First-principles data

## Mg5S4Se in No. 160
PBEsol results
formation energy: -1.37 eV/atom

## B3P2Sb in No. 44
PBE results
transverse speed of sound in a polycrystal: 5.387 km/s
elastic Debye temperature: 736.7 K

## ZrNbO4 in No. 115
MACE-MPA-0 (machine-learned potential) results
lowest optical phonon at the zone centre (negative if imaginary): 39.61 cm⁻¹

## MoWS2Se2 in No. 156, -1.2% equibiaxial strain in (0001)
PBE+D3(BJ) results
lattice constant a: 3.175 Å
lattice constant c: 12.50 Å
density: 7.633 g/cm³
mean distance to the nearest neighbour: 2.440 Å
shortest distance from S to its first shell of neighbours: 2.397 Å
longest distance from S to its first shell of neighbours: 2.405 Å

## MgZn3O4 in P3m1
PBE+D3(BJ) results
calculated smallest direct gap: 1.242 eV
observed: MgZn3O4 (alloy, P63mc): band gap 3.83 eV (film, optical absorption)

## SnHfPb2O6 in No. 25
HSE06 results
calculated smallest direct gap: 3.523 eV

## Ga2InNi6Mn3 in No. 164, -1.2% equibiaxial strain in (0001)
PBE results
strain normal to the (0001) plane: 1.000 %

## Ga3Ge in C2/m
LDA results
lowest optical phonon at the zone centre (negative if imaginary): 10.32 cm⁻¹

## Be2KBO3F2 in No. 155, initial structure: C2
revTPSS results
remark: doubtful: it includes the strain energy of another functional's geometry
energy relative to the R-3c structure: -0.01 meV/atom

## TeCrO6 in Pm, on the lattice of WCrO6
PBE+D3(BJ) results
calculated band gap: 0.56 eV

## wurtzite GaP, uniaxial [11-20] strain of +2.4%
PBEsol results
remark: without LO-TO splitting
highest zone-center phonon frequency: 364 cm-1
observed: unstrained GaP (F-43m): highest zone-centre phonon 364.2 cm⁻¹ (far-infrared ellipsometry)

## CoZrN2Cl in F222, +3.6% biaxial strain in the (001) plane, other dimensions held
PBEsol results
mean distance to the nearest neighbour: 2.028 Å
shortest distance from Co to its first shell of neighbours: 1.804 Å
longest distance from Co to its first shell of neighbours: 1.805 Å

## Pb4GeSn3 in No. 3, uniaxial ε_[001] = +2%, ε⊥ = 0
PBEsol results
density of states within about 0.2 eV of the Fermi level: 0.186 states/eV per atom
energy relative to the unstrained cell: 2.117 meV/atom
uniaxial stress, positive in tension: 1.019 GPa

## InGa5As3Sb3 in Cm, +6.75% shear strain between [100] and [010]
PBE+D3 results
energy relative to the unstrained cell: 10.28 meV/atom
shear stress: 1.759 GPa

## TaAlO4 in No. 115
r2SCAN results
hole mass (harmonic mean over directions): 1.033 m_e

## Al3In2N5 in No. 160, +1% equibiaxial strain in (0001)
PBEsol results
hole mass (harmonic mean over directions): 0.522 m_e
energy relative to the unstrained cell: 2.575 meV/atom
mean in-plane stress, positive in tension: 3.438 GPa

## TaGe in No. 216
r2SCAN results
volume: 24.6 Å³/atom

## HgS in No. 152, external pressure of 2 GPa
PBEsol results
change in volume: -2.823 %

## AlFeZrHf in No. 216
PBEsol results
density of states within about 0.2 eV of the Fermi level: 1.321 states/eV per atom
mean Fermi velocity: 1.939 10⁵ m/s

## Mo3WN4 in No. 164
PET-OMat-S (machine-learned potential) results
bulk modulus: 357 GPa

## BiCd2Ba2AsF2 in No. 99, +1% equibiaxial strain in (001)
PBE results
volume: 26.0 Å³/atom

## ZnPb3Te4 in No. 166
PBEsol results
density: 8.155 g/cm³
mean distance to the nearest neighbour: 3.090 Å
lattice constant a: 4.400 Å
lattice constant c: 43.63 Å
mean distance from the Te site to its 6 nearest neighbours: 3.128 Å

## W4S3Se3Te2 in No. 156
rev-vdW-DF2 results
formation energy: -0.53 eV/atom

## Ru3Ir2Co in P-3m1, +0.75% uniaxial strain along [0001]
r2SCAN results
calculated band gap: 0.00 eV

## Sn2NiPt in No. 164
PBEsol results
density of states within about 0.2 eV of the Fermi level: 0.458 states/eV per atom
mean Fermi velocity: 7.933 10⁵ m/s

## SrCaMn2O6 in P4/mmm
PBE results
remark: not the ground state
calculated band gap: 0.00 eV

## Cd3Mn3O8 in No. 12
LDA results
remark: doubtful
density of states within about 0.4 eV of the Fermi level: 0.232 states/eV per atom
spin polarisation near the Fermi level: 28.89 %

## Ni2WTi in No. 123
PBEsol results
net magnetic moment: 0.05 μB/atom

## TaBiSr2O6 in No. 25, external pressure of 2 GPa
PBEsol results
volume: 16.1 Å³/atom

## HfNF in F-43m
rSCAN results
remark: without LO-TO splitting
highest zone-center phonon frequency: 560 cm-1

## MnHfSr2O6 in No. 123
PBE results
remark: not the ground state; doubtful
density of states within about 0.2 eV of the Fermi level: 0.160 states/eV per atom
spin polarisation near the Fermi level: 61.23 %

## PbRu2SrO6 in No. 123, external pressure of 2 GPa
PBEsol results
density of states within about 0.2 eV of the Fermi level: 1.024 states/eV per atom